With r²SCAN+SOC, we obtain for monoclinic ordered Mg<sub>2.5</sub>Zn<sub>0.5</sub>In (C2/m) a density of states N(E) averaged over approximately E<sub>F</sub> ± 0.4 eV of 0.357 states/eV per atom.
With HSE, we obtain for Sn on the Mg site in tetragonal BaMg<sub>2</sub>Ge<sub>2</sub> (I4/mmm) (sublattice concentration 1/10) a density of states N(E) averaged over approximately E<sub>F</sub> ± 0.4 eV of 0.314 states/eV per atom.
Calculations on Al on the Pd site in tetragonal PdNiGe (P4/nmm) (sublattice concentration 1/8) with GGA-PBEsol yield a density of states N(E) averaged over approximately E<sub>F</sub> ± 0.4 eV of 0.390 states/eV per atom.
Calculations on a neutral Mo-on-Al antisite (next to 8 Al, 2 Nb and 2 Ti) in TiNbMo2Al12 (I4/mmm) (32-atom cell) with HSE yield a density of states N(E) averaged over approximately E<sub>F</sub> ± 0.4 eV of 0.213 states/eV per atom.
With SCAN, we obtain for Cr substituting for Hf in AlB2-type HfB2 (P6/mmm) (1 in 8) (remark: doubtful) a density of states N(E) averaged over approximately E<sub>F</sub> ± 0.4 eV of 0.204 states/eV per atom, a total spin magnetic moment of the cell of 0.001 Bohr magnetons and a highest spin moment of any atom of 0.001 Bohr magnetons.
Calculations on Sc substituting for Zr (site 1 of 3) in Zr6TiC7 (C2/m) (1 in 18) with r²SCAN yield a density of states N(E) averaged over approximately E<sub>F</sub> ± 0.4 eV of 0.159 states/eV per atom.
With AM05, we obtain for Al on the Zn site in cubic CaMgYZn (F-43m) (sublattice concentration 1/8) a density of states N(E) averaged over approximately E<sub>F</sub> ± 0.4 eV of 0.738 states/eV per atom.
With r²SCAN, we obtain for Sn5Se7 (C2/m) (remark: doubtful) a density of states N(E) averaged over approximately E<sub>F</sub> ± 0.4 eV of 0.230 states/eV per atom.
With r²SCAN, we obtain for a neutral C vacancy (next to 3 Hf and 3 Ta) in monoclinic Hf<sub>2</sub>Ta<sub>3</sub>VC<sub>6</sub> (C2/m) (36 atoms/cell) a density of states N(E) averaged over approximately E<sub>F</sub> ± 0.4 eV of 0.306 states/eV per atom.
With TM, we obtain for Sb on the Pb site (6-fold site) in rhombohedral Pd<sub>3</sub>Pb<sub>2</sub>Se<sub>2</sub> (R-3m) (sublattice concentration 1/8) a density of states N(E) averaged over approximately E<sub>F</sub> ± 0.4 eV of 0.363 states/eV per atom.
Calculations on orthorhombic La<sub>2</sub>Ni<sub>3</sub>Au<sub>4</sub> (Fmmm) with MS-PBEl yield a density of states N(E) averaged over approximately E<sub>F</sub> ± 0.4 eV of 0.555 states/eV per atom.
Calculations on MgRh2Zn (P4/mmm) with r²SCAN yield a density of states N(E) averaged over approximately E<sub>F</sub> ± 0.4 eV of 0.731 states/eV per atom.
Calculations on rhombohedral ScFe<sub>3</sub> (R-3m) with HSE yield a density of states N(E) averaged over approximately E<sub>F</sub> ± 0.4 eV of 0.489 states/eV per atom, a degree of spin polarisation around E<sub>F</sub> of -33.43 % and a highest spin moment of any atom of 3.148 Bohr magnetons.
With GGA-PBEsol, we obtain for Nb on the Pt site in fluorite-type PtSn<sub>2</sub> (sublattice concentration 1/8) a density of states N(E) averaged over approximately E<sub>F</sub> ± 0.4 eV of 0.451 states/eV per atom.
With v2-sregTM, we obtain for Fe3Co4NiB4 (Cmm2) a density of states N(E) averaged over approximately E<sub>F</sub> ± 0.4 eV of 0.681 states/eV per atom, a degree of spin polarisation around E<sub>F</sub> of -39.64 % and a highest spin moment of any atom of 2.273 Bohr magnetons.
With r²SCAN+rVV10, we obtain for a neutral O vacancy (next to 1 Mo and 1 Ti) in trigonal Ba<sub>3</sub>Ti<sub>2</sub>MoO<sub>9</sub> (P-3m1) (30 atoms/cell) a density of states N(E) averaged over approximately E<sub>F</sub> ± 0.4 eV of 0.351 states/eV per atom.
With GGA-PBEsol, we obtain for a neutral N vacancy (site 3 of 6) in trigonal TaW<sub>3</sub>Mo<sub>2</sub>N<sub>6</sub> (P3m1) (48 atoms/cell) a density of states N(E) averaged over approximately E<sub>F</sub> ± 0.4 eV of 0.661 states/eV per atom.
With HSE06+D3(BJ), we obtain for a neutral S vacancy (site 2 of 3) in rhombohedral Pt<sub>2</sub>S<sub>3</sub> (R-3m) (30 atoms/cell) a density of states N(E) averaged over approximately E<sub>F</sub> ± 0.4 eV of 0.218 states/eV per atom.
With r²SCAN, we obtain for a neutral C vacancy in rhombohedral Ti<sub>5</sub>Al<sub>2</sub>CN<sub>2</sub> (R-3m) (40 atoms/cell) a density of states N(E) averaged over approximately E<sub>F</sub> ± 0.4 eV of 0.488 states/eV per atom.
With r²SCAN, we obtain for tetragonal ZrTi<sub>2</sub>TaGe<sub>2</sub> (P4mm) a density of states N(E) averaged over approximately E<sub>F</sub> ± 0.4 eV of 0.664 states/eV per atom, a G<sub>VRH</sub> of 76.20 GPa, a Hill-averaged Young's modulus of 196.3 GPa, a C<sub>11</sub> of 210.3 GPa, a C<sub>12</sub> of 140.4 GPa and a C<sub>13</sub> of 96.25 GPa.
With r²SCAN+rVV10, we obtain for Cr substituting for Bi in Y2BiO2 (I4/mmm) (1 in 5) (remark: doubtful: the average over energy may be far from the value at the Fermi level itself, and can even change the other way) a density of states N(E) averaged over approximately E<sub>F</sub> ± 0.4 eV of 0.103 states/eV per atom and a degree of spin polarisation around E<sub>F</sub> of 48.51 %.
Calculations on Hf on the Al site in D03-ordered Fe<sub>3</sub>Al (sublattice concentration 1/8) with optB86b-vdW yield a density of states N(E) averaged over approximately E<sub>F</sub> ± 0.4 eV of 0.992 states/eV per atom, a degree of spin polarisation around E<sub>F</sub> of -35.79 %, a total spin magnetic moment of the cell of 47.48 Bohr magnetons and a highest spin moment of any atom of 2.419 Bohr magnetons.
With HSE12, we obtain for a neutral Al vacancy (6-fold site) in monoclinic SrLa<sub>2</sub>Ag<sub>2</sub>Al<sub>7</sub> (C2/m) (36 atoms/cell) a density of states N(E) averaged over approximately E<sub>F</sub> ± 0.4 eV of 0.361 states/eV per atom.
Calculations on cubic CuTeSe (P2<sub>1</sub>3) with rSCAN yield a density of states N(E) averaged over approximately E<sub>F</sub> ± 0.4 eV of 0.615 states/eV per atom.
Calculations on a neutral Ti-on-Ge antisite in Ti5Ge2Si (Fmmm) (32-atom cell) with r²SCAN yield a density of states N(E) averaged over approximately E<sub>F</sub> ± 0.4 eV of 0.941 states/eV per atom.
With HSEsol+SOC, we obtain for cubic LaIrGe (P2<sub>1</sub>3) a density of states N(E) averaged over approximately E<sub>F</sub> ± 0.4 eV of 0.280 states/eV per atom.
With GGA-PBEsol, we obtain for a neutral Pt vacancy (site 3 of 3) in orthorhombic Pt<sub>5</sub>NiGe<sub>4</sub> (Amm2) (30 atoms/cell) a density of states N(E) averaged over approximately E<sub>F</sub> ± 0.4 eV of 0.394 states/eV per atom.
With HSE, we obtain for a neutral Zr vacancy (12-fold site) in cubic Zr<sub>4</sub>O (Pm-3m) (40 atoms/cell) a density of states N(E) averaged over approximately E<sub>F</sub> ± 0.4 eV of 0.562 states/eV per atom.
Calculations on a neutral Zr vacancy (14-fold site) in Zr2Ga (P63/mmc) (36-atom cell) with HSE yield a density of states N(E) averaged over approximately E<sub>F</sub> ± 0.4 eV of 0.673 states/eV per atom.
With GGA-PBEsol, we obtain for a neutral vanadium vacancy in trigonal TiVInC (P-3m1) (32 atoms/cell) a density of states N(E) averaged over approximately E<sub>F</sub> ± 0.4 eV of 0.471 states/eV per atom, a degree of spin polarisation around E<sub>F</sub> of 0.39 %, a total spin magnetic moment of the cell of 0.494 Bohr magnetons and a highest spin moment of any atom of 0.145 Bohr magnetons.
With r²SCAN, we obtain for As on the Sn site (site 2 of 4) in orthorhombic ordered Sn<sub>0.4</sub>Ge<sub>0.3</sub>Si<sub>0.3</sub> (Imm2) (12.5% As-doped) (remark: doubtful: the average over energy may be far from the value at the Fermi level itself, and can even change the other way) a density of states N(E) averaged over approximately E<sub>F</sub> ± 0.4 eV of 0.220 states/eV per atom.
With BEEF-vdW, we obtain for tetragonal CsCo<sub>2</sub>Se<sub>2</sub> (I4/mmm) a density of states N(E) averaged over approximately E<sub>F</sub> ± 0.4 eV of 0.828 states/eV per atom, a degree of spin polarisation around E<sub>F</sub> of 26.36 % and a highest spin moment of any atom of 0.833 Bohr magnetons. Experimentally, it has an ordered moment of 0.772 μB (single crystal, for Co, 10 K, single-crystal neutron diffraction).